First-principles data

## MoTaC2 (#166)
GGA-PBEsol results
lattice parameter along the a axis: 3.109 Å
unit-cell parameter c: 15.16 Å
crystallographic density D_x: 11.81 g cm⁻³
mean nearest-neighbour (NN) spacing: 2.193 Å

## VCl3 (#148), at 6 GPa
PBE+D3(BJ) results
lattice parameter along the a axis: 5.677 Å
unit-cell parameter c: 15.98 Å
crystallographic density D_x: 3.514 g cm⁻³
mean nearest-neighbour (NN) spacing: 2.329 Å
shortest bond length from V to its first coordination sphere: 2.329 Å
distance from vanadium to the furthest atom in its first coordination sphere: 2.331 Å
experiment: VCl3 (FeCl3 type, R-3) at ambient pressure: a = 6.01 Å (X-ray powder diffraction); VCl3 (R-3) at ambient pressure: density 2.82 g/cm³ (293 K, pyknometry)

## Al2GaN3 (#36), (001)-plane biaxial strain: -2.4%
GGA-PBEsol results
lattice parameter along the a axis: 3.062 Å
cell length b: 15.89 Å
unit-cell parameter c: 5.125 Å
crystallographic density D_x: 4.416 g cm⁻³
mean nearest-neighbour (NN) spacing: 1.872 Å
shortest bond length from Ga to its first coordination sphere: 1.913 Å

## FeSr3Si5O14 (#1)
PBE+U results
lattice parameter along the a axis: 5.080 Å
cell length b: 8.212 Å
unit-cell parameter c: 8.224 Å

## NbTa2C3 (#12)
GGA-PBE results
lattice parameter along the a axis: 16.46 Å
cell length b: 3.164 Å
unit-cell parameter c: 5.484 Å
crystallographic density D_x: 12.11 g cm⁻³
mean nearest-neighbour (NN) spacing: 2.232 Å
cell angle beta (conventional cell): 109.5 degrees

## pyrochlore Mo2Gd2O7
GGA-PBEsol results
lattice parameter along the a axis: 10.29 Å
crystallographic density D_x: 7.539 g cm⁻³
mean nearest-neighbour (NN) spacing: 2.076 Å
shortest bond length from Mo to its first coordination sphere: 2.019 Å
distance from molybdenum to the furthest atom in its first coordination sphere: 2.019 Å
experiment: a = 10.348 Å (300 K, neutron powder diffraction)

## Pb5C3Ge2 (#156), at 1 GPa
r²SCAN results
lattice parameter along the a axis: 3.744 Å
unit-cell parameter c: 19.15 Å
crystallographic density D_x: 8.694 g cm⁻³
mean nearest-neighbour (NN) spacing: 2.439 Å
shortest bond length from Pb to its first coordination sphere: 2.276 Å
ΔV/V_0: -2.890 %

## ReMo2TiS8 (#25), (010)-plane biaxial strain: -1%
PBE+D3(BJ) results
lattice parameter along the a axis: 3.154 Å
cell length b: 11.68 Å
unit-cell parameter c: 5.468 Å
crystallographic density D_x: 5.624 g cm⁻³
mean nearest-neighbour (NN) spacing: 2.385 Å
shortest bond length from Re to its first coordination sphere: 2.382 Å

## NiCo2Fe3 (#65), ε_[010] = -1.5%, uniaxial
GGA-PBE results
lattice parameter along the a axis: 3.867 Å
cell length b: 11.52 Å
unit-cell parameter c: 3.081 Å
crystallographic density D_x: 8.327 g cm⁻³
mean nearest-neighbour (NN) spacing: 2.456 Å
shortest bond length from Co to its first coordination sphere: 2.441 Å

## ordered K0.5Na0.5H2N (#6), at 1.5 GPa
r²SCAN results
lattice parameter along the a axis: 4.369 Å
cell length b: 3.521 Å
unit-cell parameter c: 5.765 Å
crystallographic density D_x: 1.776 g cm⁻³
mean nearest-neighbour (NN) spacing: 1.393 Å
shortest bond length from N to its first coordination sphere: 1.023 Å

## ordered PbS0.5Se0.5 (#123), ε_[001] = -2%, uniaxial
GGA-PBEsol results
lattice parameter along the a axis: 4.257 Å
unit-cell parameter c: 5.884 Å
crystallographic density D_x: 8.183 g cm⁻³
mean nearest-neighbour (NN) spacing: 2.942 Å
shortest bond length from S to its first coordination sphere: 2.942 Å
distance from sulfur to the furthest atom in its first coordination sphere: 3.010 Å

## CsCl-type CsBr (#221)
r²SCAN results
lattice parameter along the a axis: 4.325 Å
crystallographic density D_x: 4.367 g cm⁻³
mean nearest-neighbour (NN) spacing: 3.746 Å
experiment: a = 4.28 Å (CsCl type), density 4.44 g/cm³ (cubic)

## WSiC2 (#186), (11-20)-plane biaxial strain: -3%
GGA-PBEsol results
lattice parameter along the a axis: 3.034 Å
unit-cell parameter c: 10.89 Å
crystallographic density D_x: 8.797 g cm⁻³
mean nearest-neighbour (NN) spacing: 1.896 Å
shortest bond length from Si to its first coordination sphere: 1.840 Å
distance from silicon to the furthest atom in its first coordination sphere: 1.896 Å

## Ta3S4 (#12), ε_[100] = +2%, uniaxial
GGA-PBE results
lattice parameter along the a axis: 13.85 Å
cell length b: 3.230 Å
unit-cell parameter c: 6.051 Å
crystallographic density D_x: 9.014 g cm⁻³
mean nearest-neighbour (NN) spacing: 2.487 Å
shortest bond length from Ta to its first coordination sphere: 2.461 Å

## anti-Th3P4-type La4Sb3
GGA-PBEsol results
lattice parameter along the a axis: 9.568 Å
crystallographic density D_x: 6.984 g cm⁻³
mean nearest-neighbour (NN) spacing: 3.192 Å
experiment: a = 9.649 Å (powder X-ray diffraction)

## ordered Ga0.5Al0.5As0.5P0.5 (#25), at 1.5 GPa
GGA-PBEsol results
lattice parameter along the a axis: 3.908 Å
cell length b: 3.911 Å
unit-cell parameter c: 5.526 Å
crystallographic density D_x: 3.983 g cm⁻³
mean nearest-neighbour (NN) spacing: 2.379 Å
shortest bond length from P to its first coordination sphere: 2.365 Å

## V2GdLaO6 (#123)
GGA-PBE results
remark: not the ground state
lattice parameter along the a axis: 3.875 Å
unit-cell parameter c: 7.730 Å
crystallographic density D_x: 7.069 g cm⁻³
mean nearest-neighbour (NN) spacing: 2.090 Å

## Hf3ZrO8 (P2/m)
r²SCAN results
lattice parameter along the a axis: 4.829 Å
cell length b: 3.219 Å
unit-cell parameter c: 9.662 Å
crystallographic density D_x: 8.343 g cm⁻³
mean nearest-neighbour (NN) spacing: 2.080 Å
cell angle beta (conventional cell): 90.07 degrees

## NbPCl (#187), at 6 GPa
PBE+D3(BJ) results
lattice parameter along the a axis: 3.181 Å
unit-cell parameter c: 23.09 Å
crystallographic density D_x: 5.230 g cm⁻³
mean nearest-neighbour (NN) spacing: 2.472 Å
shortest bond length from Nb to its first coordination sphere: 2.413 Å
distance from niobium to the furthest atom in its first coordination sphere: 2.514 Å

## ordered MoS0.25Se1.75 (#156), (0001)-plane biaxial strain: -1%
r²SCAN+D3(BJ) results
lattice parameter along the a axis: 3.252 Å
unit-cell parameter c: 25.95 Å
crystallographic density D_x: 6.769 g cm⁻³
mean nearest-neighbour (NN) spacing: 2.499 Å
shortest bond length from Se to its first coordination sphere: 2.516 Å
distance from selenium to the furthest atom in its first coordination sphere: 2.523 Å

## Al2CoFe (#225)
GGA-PBE results
lattice parameter along the a axis: 5.718 Å
crystallographic density D_x: 5.994 g cm⁻³
mean nearest-neighbour (NN) spacing: 2.476 Å

## Zn2EuGe2 (#129)
GGA-PBE results
lattice parameter along the a axis: 4.346 Å
unit-cell parameter c: 10.61 Å
crystallographic density D_x: 7.094 g cm⁻³
mean nearest-neighbour (NN) spacing: 2.681 Å
shortest bond length from Eu to its first coordination sphere: 3.302 Å
distance from europium to the furthest atom in its first coordination sphere: 3.434 Å
experiment: a = 4.309, c = 10.793 Å (single crystal, single-crystal X-ray diffraction)

## MoMnGe2 (#4)
GGA-PBE results
lattice parameter along the a axis: 4.928 Å
cell length b: 4.876 Å
unit-cell parameter c: 4.938 Å
crystallographic density D_x: 8.290 g cm⁻³
mean nearest-neighbour (NN) spacing: 2.490 Å
cell angle beta (conventional cell): 90.69 degrees

## Ba2ZrTiO6 (P4/mmm), at 16 GPa
GGA-PBEsol results
lattice parameter along the a axis: 5.603 Å
unit-cell parameter c: 3.994 Å
crystallographic density D_x: 6.751 g cm⁻³
mean nearest-neighbour (NN) spacing: 2.117 Å
shortest bond length from Ba to its first coordination sphere: 2.801 Å
distance from barium to the furthest atom in its first coordination sphere: 2.813 Å